- Ga7Te10 in R32, Au substituting for Ga (site 1 of 3), 1 out of 14: HSE06+SOC (remark: doubtful) total magnetic moment per cell 0.000 μB
- Cd2AgCe in Fm-3m, neutral Ag-on-Cd antisite defect, pure-element reservoirs, 32-atom supercell: MACE-MPA-0 (machine-learned potential) formation energy E_f 0.16 eV
- Zn2PdMg4(0001) in R-3m, film 14.4 angstroms in thickness: LDA electronic density of states near the Fermi level (within about 0.2 eV) 0.403 states/eV per atom
- SnYMg14 in P-6m2, neutral Sn-on-Mg antisite defect (next to 12 Mg), 32-atom host supercell: LDA electronic density of states near the Fermi level (within about 0.4 eV) 0.521 states/eV per atom
- Mg2SSe in I-42d, I substituting for S, 6.25% I: vdW-DF-C09 computed largest gap near EF 2.954 eV, computed HOMO-LUMO gap 0.000 eV
- ordered In0.75Al0.25As0.25Sb0.75 in Cm: r2SCAN V/N 32.1 Å^3/atom
- GaCu2AgSc4 in R-3m: HSE06 (remark: doubtful: it includes the strain energy of another functional's geometry) formation energy from the elements -0.39 eV per atom
- BaSbO3 in C2/m: r2SCAN computed band-gap energy 0.91 eV; vs experiment: BaSbO3 (breathing-distorted cubic perovskite, Fm-3m): smallest direct gap = 2.54 eV (powder, 300 K, diffuse reflectance spectroscopy)